1. magnesium chloride MgCl2 [P63mc, No. 186]: r2SCAN+D3(BJ) (remark: doubtful: two programs disagree under rev-vdW-DF2) lattice contribution to the c-axis thermal conductivity at 300 K 1.061 W m⁻¹ K⁻¹
2. wulfenite (MoO4Pb) [I41/a, No. 88]: r²SCAN (remark: doubtful: two programs disagree under PBEsol) lattice contribution to the c-axis thermal conductivity at 300 K 1.158 W m⁻¹ K⁻¹; vs lab value: thermal conductivity 1.5 W/(m K) (along c)
3. CdGa4SSb4 [R3m, No. 160]: r²SCAN (remark: doubtful) lattice contribution to the c-axis thermal conductivity at 300 K 8.633 W m⁻¹ K⁻¹
4. gallium sulfide GaS [R-3m, No. 166]: r2SCAN+D3(BJ) (remark: doubtful: two programs disagree under rev-vdW-DF2) lattice contribution to the c-axis thermal conductivity at 300 K 2.647 W m⁻¹ K⁻¹; vs lab value: GaS (P63/mmc): thermal conductivity 10 W/(m K) (single crystal, in the basal plane, 295 K, steady-state heat flow)